CsK3Te2Cl8I4 (P-4m2) by r²SCAN -> electron effective mass 0.46 m0
YHf5N6 (C2/m) by r²SCAN+D3(BJ) -> average DOS within approximately ±0.4 eV of the Fermi level 0.295 states/eV per atom
V4AuSiC2 (P-6m2), (11-20) facet, film 5.8 angstroms in thickness by rMS-RPBEl -> E_vac − E_F 3.91 eV
MgLu2TiO6 (P21/c), (010) facet, film 5.5 angstroms in thickness by SOGGA -> ionization energy 5.71 eV
Ca2Pd2Au3 (C2/m) by SevenNet-l3i5 (machine-learned potential) (remark: without LO-TO splitting) -> highest-frequency Γ mode without LO–TO splitting 188 cm^-1
VGa2Al8 (P-1), (001) surface, 6.9 Å film by PBEsol -> calculated bandgap energy 0.00 eV
titanium disilicide (P3212), titanium-site niobium (Nb(Ti)), sublattice concentration 1/9 by r²SCAN -> average DOS within approximately ±0.4 eV of the Fermi level 0.360 states/eV per atom
LaYAgZn (F-43m), (110) surface, 7.7 Å film by MACE-MPA-0 (machine-learned potential) -> surface energy γ 0.79 J m⁻²
BaAu2GaSi (P4/nmm), neutral vacancy on the silicon sublattice (V(Si)), 30-atom simulation cell by PBEsol -> average DOS within approximately ±0.4 eV of the Fermi level 0.448 states/eV per atom
Li4OBrCl (Cmcm) by PBEsol -> cell volume per atom 13.8 Å³ per atom
PbVO3 (P4mm) by PBEsol -> average DOS within approximately ±0.4 eV of the Fermi level 0.392 states/eV per atom, spin polarization P close to the Fermi level 93.19 %, maximum site-projected spin moment 0.961 μ_B
Ca4Ag16Bi3Sb (P-43m) by HSE06 -> mixing energy relative to CaAg4Bi and CaAg4Sb in the F-43m structure -1.105 meV per atom
TiPd7 (I4/mmm) by optB88-vdW -> average DOS within approximately ±0.2 eV of the Fermi level 0.870 states/eV per atom
α-bismuth iron oxide by DD-PBE0 -> calculated largest spacing between adjacent energy levels near the Fermi level 2.079 eV, calculated HOMO-LUMO energy gap ΔE_HL 2.079 eV, maximum site-projected spin moment 3.807 μ_B; vs observed: ordered moment 4.11 μB (rhombohedrally distorted perovskite, single crystal, for Fe)
orthorhombic TlO4Cl, (100) facet, film 9.3 angstroms in thickness by r²SCAN+rVV10 -> conduction band minimum below the vacuum level 1.97 eV
Ge3Si7C2 (P3m1), neutral germanium antisite on the silicon site (Ge(Si)) (site 1 of 7), 36-atom simulation cell by HSE06 -> average DOS within approximately ±0.4 eV of the Fermi level 0.057 states/eV per atom
WSnS4, Cr substituting for Sn in a sheet, 1 in 6 by PET-OMat-S (machine-learned potential) -> substitutional energy -1.80 eV
HfZrGa2 (I-4m2) by r²SCAN+rVV10 -> average DOS within approximately ±0.2 eV of the Fermi level 0.459 states/eV per atom
GeSi3C3Sn (P1), carbon-site arsenic (As(C)) (site 6 of 6), sublattice concentration 1/12 by HSE06 -> average DOS within approximately ±0.4 eV of the Fermi level 0.105 states/eV per atom
Pt3Cu2In (Cmmm), (010) surface, 18.1 Å film by r²SCAN+SOC (remark: doubtful: it includes the strain energy of another functional's geometry) -> surface energy γ 1.50 J m⁻²
A15 Mo3Ge, germanium-site zinc (Zn(Ge)), sublattice concentration 1/8 by r²SCAN -> cell length a 4.932 Å, mean dopant–neighbour distance over the 12 closest atoms 2.753 Å, relative change in mean atomic volume -0.130 %
HfSeTe (P21/m), sheet, 1 layer by rev-vdW-DF2 -> average DOS within approximately ±0.2 eV of the Fermi level 0.175 states/eV per atom
In4Al2N5As (Cm), neutral vacancy on the aluminum sublattice (V(Al)) (4-fold site), 36-atom simulation cell by PBEsol -> average DOS within approximately ±0.4 eV of the Fermi level 0.164 states/eV per atom
Hf3Zr2CN4 (I4mm), carbon-site silicon (Si(C)), sublattice concentration 1/5 by HSE06 -> average DOS within approximately ±0.4 eV of the Fermi level 0.233 states/eV per atom